DFT results

1. NbWS2Se2 (P-6m2), Ta substituting for Nb, 1 in 4: PBE+D3(BJ) lattice constant a 3.277 Å, lattice constant c 12.40 Å, mean distance from the doped site to its 6 nearest neighbours 2.565 Å, change in volume per atom 0.141 %
2. body-centered tetragonal In: r2SCAN volume 26 Å³/atom; vs experiment: volume 26.14 Å³/atom (diffraction)
3. tetragonal Hf2GeSiO8 (I-4, No. 82): MACE-MPA-0 (machine-learned potential) volume 10 Å³/atom
4. orthorhombic IrPtSi2 (100) surface (Pmn21, No. 31), t_film = 3.5 Å: LDA density of states within about 0.4 eV of the Fermi level 0.606 states/eV per atom
5. rhombohedral Zn5CdS2Se4 (R3, No. 146): Stillinger-Weber (force field) elastic Debye temperature 307.6 K
6. orthorhombic In2Al2As3Sb (Amm2, No. 38): PBEsol density 4.854 g/cm³, mean distance to the nearest neighbour 2.543 Å, lattice constant a 4.249 Å, lattice constant b 8.459 Å, lattice constant c 12.00 Å, mean distance from As to its 4 nearest neighbours 2.573 Å
7. monoclinic Ga2GeSiO7 (Cm, No. 8): PBEsol formation energy -2.1 eV/atom
8. tetragonal YSc3InN5 (I4mm, No. 107), Ba dopant on an Y site, on 1 of 5 sublattice sites: PBEsol computed widest gap near the Fermi level 0.343 eV, computed gap between filled and empty levels 0.000 eV
9. orthorhombic TaTi3Si4 (Pmmm, No. 47): PET-OMAD-S (machine-learned potential) formation energy -0.5 eV/atom
10. hexagonal TaMo3S8 (P-6m2, No. 187), Re dopant on a Mo site (site 1 of 2), on 1 of 9 sublattice sites: PBE+D3(BJ) lattice constant a 3.188 Å, lattice constant c 23.91 Å, mean distance from the doped site to its 6 nearest neighbours 2.388 Å, change in volume per atom -0.786 %
11. AlBN2, (11-20) film, about 7 Å thick ({110} on the underlying cubic axes), with Sb for the outermost Al: optB88-vdW electron affinity 3.0 eV
12. hexagonal TaN (P63/mmc, No. 194), S dopant on a N site, 25% S-doped: PBE lattice constant a 2.996 Å, lattice constant c 12.35 Å, mean distance from the doped site to its 6 nearest neighbours 2.513 Å, change in volume per atom 9.662 %
13. orthorhombic CsCNS (Pnma, No. 62): r2SCAN volume 27 Å³/atom; vs experiment: volume 26.31 Å³/atom (diffraction)
14. 4H-PbI2 (P63mc), Bi substituting for Pb, 1 in 8: HSE06 (remark: doubtful: the moment doesn't fit the electron count, so bands are partly filled on this k-mesh) computed widest gap near the Fermi level 2.230 eV, computed gap between filled and empty levels 0.000 eV, net spin moment of the cell 0.500 μB, largest spin moment on one atom 0.183 μB; vs experiment: PbI2 (P63mc): optical gap 2.55 eV (nanostructure, 4 nm, 4 K, exciton photoluminescence peak wavelength)
15. CuPt-ordered GaP0.5As0.5 (R3m, No. 160), Sb dopant on an As site, on 1 of 7 sublattice sites: PBE+D4 computed widest gap near the Fermi level 0.745 eV, computed gap between filled and empty levels 0.745 eV; vs experiment: undoped GaP0.5As0.5 (alloy, F-43m): band gap 2.0 eV (300 K)
16. rhombohedral Au3NbSe3S (R3m, No. 160): HSEsol computed band gap 1.2 eV
17. wurtzite AlN (10-10) surface, t_film = 10.8 Å: HSE06@PBE computed smallest direct gap 3.965 eV; vs experiment: bulk AlN (wurtzite, P63mc): band gap 6.2 eV (298 K)
18. face-centered cubic Au (111) surface, t_film = 11.8 Å: SevenNet-0 (machine-learned potential) surface energy 0.7 J/m2; vs experiment: Au (Fm-3m): mean surface energy 1.41 J/m² (at melting point, in vacuum, zero creep)
19. pyrite FeS2 (Pa-3): PBEsol lattice constant a 5.341 Å; vs experiment: a = 5.41 Å (pyrite)
20. wurtzite ZnO (10-10) surface, t_film = 11.2 Å: PBE surface energy 1.1 J/m2
21. orthorhombic ordered Hf0.5Zr0.5O2 (100) surface (Pmmn, No. 59), t_film = 8.9 Å: r²SCAN+D3(BJ) electron affinity 1.8 eV
22. trigonal CoNiCu (P3m1, No. 156): SevenNet-0 (machine-learned potential) shear modulus (Hill average) 49.71 GPa, Young's modulus (Hill average) 135.8 GPa, elastic constant C11 268.8 GPa, elastic constant C12 146.5 GPa, elastic constant C13 106.8 GPa, elastic constant C33 270.9 GPa
23. cubic Ba2CaMoO6 (110) surface (Fm-3m, No. 225), t_film = 12.0 Å: PBE electron affinity 2.9 eV
24. rhombohedral RbKSn2O3 (R-3m, No. 166): PBE elastic constant C33 42.44 GPa, elastic constant C44 9.30 GPa, highest zone-centre vibration of the computed cell 644.0 cm⁻¹, Poisson's ratio (Hill average) 0.223, longitudinal speed of sound in a polycrystal 3.490 km/s, transverse speed of sound in a polycrystal 2.084 km/s
25. hexagonal BN (P-6m2, No. 187): LDA computed band gap 4.2 eV; vs experiment: optical gap 6.04 eV (deep-UV cryogenic micro-photoluminescence of the exciton)
26. monoclinic CdNiCl4 (C2/m, No. 12), nanosheet, 1 monolayer: rVV10 mean distance to the nearest neighbour 2.483 Å, height between the outermost atoms 2.879 Å, lattice constant a 3.662 Å, lattice constant b 6.471 Å
27. Ni2GeSi (P21/m): SevenNet-l3i5 (machine-learned potential) (remark: without LO-TO splitting) highest zone-center phonon frequency 359 cm-1
28. rhombohedral K2Sn2O3: PBE volume 22 Å³/atom; vs experiment: volume 21.28 Å³/atom (diffraction)
29. wurtzite GaP, neutral vacancy on the Ga sublattice, 36-atom supercell: PBEsol mean outward shift of the defect site's first shell of neighbours -0.184 Å, largest shift of a host atom 0.235 Å
30. diamond cubic Si (110) surface, slab thickness 3.8 Å, H-passivated: PBEsol ionization energy 5.1 eV
31. ThCr2Si2-type BaRh2As2 (I4/mmm, No. 139), Pb dopant on an As site, on 1 of 10 sublattice sites: PBEsol density of states within about 0.4 eV of the Fermi level 0.621 states/eV per atom
32. orthorhombic MgInGaO4 (Imma, No. 74): HSE06@PBE computed band gap 3.6 eV